Calculated properties

Ti$_{4}$Zn in I4/mmm, tetragonal was studied in PBEsol, where its volume equals 16.0 Å³/atom.

BaIrRhO$_{6}$ in P312, trigonal was studied in LDA, where its volume equals 14.2 Å³/atom.

Cu2ZnSiS4 in Pmn21 (-1.5% biaxial strain in the (001) plane) was studied in r2SCAN, where its volume equals 17.5 Å³/atom. Experiment gives unstrained Cu2ZnSiS4 (Pmn21) a volume of 18.26 Å³/atom (296 K, diffraction).

Within LDA, NaCaIrH$_{6}$ in F-43m, cubic is found to have a volume of 9.6 Å³/atom.

Sr2TiGeO6 in Fm-3m was studied in rigid-ion Morse (force field), where its volume equals 11.6 Å³/atom.

Within optB88-vdW, SSeTe2Zr2 in P3m1 (-0.8% [11-20] uniaxial strain) is found to have a volume of 27.8 Å³/atom.

Within PBEsol, α-YAl$_{3}$ is found to have a volume of 19.2 Å³/atom.

Within BLYP, TiIrCdAl in F-43m, cubic is found to have a volume of 16.8 Å³/atom.